Computed values

With DFT (LDA), we obtain for a gallium(III) phosphide(110) slab (d$_{slab}$ = 9.7 Å) a conduction band minimum below the vacuum level of 4.58 eV. Experiment gives it an electron affinity of 3.74 eV ((110) face, photoemission ionisation energy less the band gap).

Calculations on a (110) film of Nb (about 12 Å thick) with DFT-PBEsol yield a mean density of states in a window of roughly ±0.2 eV centred on E$_{F}$ of 1.425 states/eV per atom.

With DFT-PBEsol, we obtain for an In$_{5}$AlN$_{6}$(10-10) slab (space group P31m) (d$_{slab}$ = 10.4 Å) an E$_{surf}$ of 1.49 J/m².

With PBE+rVV10L, we obtain for the (100) surface of C54 TiGe2 (space group Fddd) (5.0 Å film) a workfunction of 4.02 eV.

With DFT-r2SCAN, we obtain for a neutral Al-on-Mn antisite defect in Cu2Sb-type manganese aluminum germanide (simulation box of 24 atoms) a mean density of states in a window of roughly ±0.4 eV centred on E$_{F}$ of 0.325 states/eV per atom, a spin polarization ratio near the Fermi energy of 18.14 %, a total spin moment per cell of 16.23 Bohr magnetons and a maximum site-projected spin moment of 2.590 Bohr magnetons.

With PBE0@PBE, we obtain for an In$_{5}$P$_{4}$As(100) slab (space group Imm2) (d$_{slab}$ = 8.5 Å) a calculated direct band gap of 2.286 eV.

With r²SCAN0, we obtain for a zirconium titanate(100) slab (space group Pmma) (d$_{slab}$ = 5.8 Å) a calculated direct band gap of 5.249 eV. Experimentally, bulk ZrTiO4 (alloy, Pbcn) has a band gap of 3.65 eV (diffuse reflectance at room temperature).

Calculations on In3GaN2As2 (space group Fmm2) with PET-OMat-S (machine-learned potential) yield an E$_{f}$ of 0.03 eV atom⁻¹.

Calculations on the (101) surface of Na2Zn (space group I4/mcm) (4.5 Å film) with DFT-r2SCAN yield a workfunction of 2.61 eV.

With SevenNet-0 (machine-learned potential), we obtain for a neutral Ba vacancy in Ba$_{2}$PbTiO$_{6}$ (space group Cm) (pure-element reservoirs, 30-atom supercell) a formation energy of 7.88 eV.

With DFT-r2SCAN, we obtain for a (100) thin film of AgCuAl (≈8-Å-thick layer) (remark: doubtful) a mean density of states in a window of roughly ±0.2 eV centred on E$_{F}$ of 0.275 states/eV per atom.

With PET-OMAD-S (machine-learned potential), we obtain for ZrSnSe4 (space group Imma) an atomic volume of 25.8 Å3/atom.

With DFT-PBE, we obtain for a HgAs$_{2}$O$_{6}$(11-20) slab (space group P-31m) (d$_{slab}$ = 9.9 Å) a mean nearest-neighbour distance of 1.863 Å, a slab thickness d between the centres of the outermost atoms of 10.19 Å and a shortest nearest-neighbor distance of 1.752 Å.

Calculations on NaLiGaH$_{2}$ (space group I4mm) with DFT-PBE yield a length of lattice vector a of 3.012 Å and a unit cell dimension c of 14.38 Å.

Calculations on a 2D sheet of orthorhombic germanium monosulfide (layer count 2) with DFT (LDA) yield an E$_{vac}$ − E$_{VBM}$ of 5.28 eV. In experiments on GeS (orthorhombic (GeS-type, Pnma)), the ionisation energy is 5.7 eV (photoemission).

Calculations on MnBi$_{2}$Se$_{2}$Te$_{2}$ (space group R3m) with PBE+D3(BJ) (remark: doubtful) yield a CBM effective mass of 0.14 m_0.

With DFT-r2SCAN, we obtain for a RuNiSi$_{4}$(101) slab (space group P4/mmm) (d$_{slab}$ = 9.6 Å) (remark: doubtful: it includes the strain energy of another functional's geometry) an E$_{surf}$ of 1.30 J/m².

Calculations on Cs3SnPb2I9 (space group P-3m1) with BLYP+D3 yield an atomic volume of 50.3 Å3/atom.

Calculations on GeSiO$_{4}$ (space group P2/c) with HSE06@PBE yield a calculated energy band gap of 5.33 eV.

With DFT-PBEsol, we obtain for a Na-for-K substitution in rhombohedral perovskite potassium niobium oxide (1 out of 7) a length of lattice vector a of 5.645 Å, a unit cell dimension c of 6.935 Å, a doped-site bond distance d$_{avg}$, averaged over the 12 nearest neighbours of 2.819 Å and a change in cell volume per atom of -0.563 %.

With DFT-PBE, we obtain for a CuPt-ordered Ga$_{2}$AsSb(11-20) slab (space group R3m) (d$_{slab}$ = 8.3 Å) an E$_{surf}$ of 0.46 J/m².

With DFT-PBE, we obtain for a Fe$_{2}$Ni(0001) slab (space group P-3m1) (d$_{slab}$ = 12.3 Å) an E$_{surf}$ of 2.18 J/m².

With DFT-PBEsol, we obtain for Cl substituting for O in thenardite (Na2SO4) (space group Fddd) (1 in 16) a substitution energy of 3.06 eV.

Calculations on the (10-10) surface of Ga5AlN6 (space group P31m) (14.3 Å film) with HSE06@PBE yield a calculated direct band gap of 3.410 eV.

With DFT-r2SCAN, we obtain for a manganese phosphide(001) slab (space group Pnma) (d$_{slab}$ = 8.7 Å) a magnetization M of 1.02 μB per atom.

Calculations on a 2D sheet of α-stannous oxide (layer count 2) with DFT (LDA) yield a cleavage energy of 0.58 J/m².

Calculations on a neutral N vacancy in rock-salt hafnium mononitride (space group Fm-3m) (32-atom supercell, N-rich conditions) with DFT-r2SCAN (remark: doubtful: it includes the strain energy of another functional's geometry) yield a formation energy of 3.32 eV.

With DFT-PBE, we obtain for wurtzite SiGe an atomic volume of 21.9 Å3/atom.

With DFT-PBEsol, we obtain for a Hg$_{5}$S$_{3}$Se$_{2}$(11-20) slab (space group R3m) (d$_{slab}$ = 4.2 Å) a mean nearest-neighbour distance of 2.474 Å, a slab thickness d between the centres of the outermost atoms of 2.711 Å and a shortest nearest-neighbor distance of 2.414 Å.

With r²SCAN+rVV10, we obtain for a P-for-Ge substitution (site 6 of 6) in SnSi$_{2}$Ge$_{3}$ (space group Cm) (1 out of 18) (remark: doubtful) a substitution energy of 0.52 eV.

Calculations on SnSb$_{2}$Se$_{2}$Te$_{2}$ (space group R3m) with rVV10 yield an atomic volume of 31.4 Å3/atom.

With DFT-PBEsol, we obtain for the (110) surface of HfTaC2 (space group P4/mmm) (6.8 Å film) a workfunction of 3.43 eV.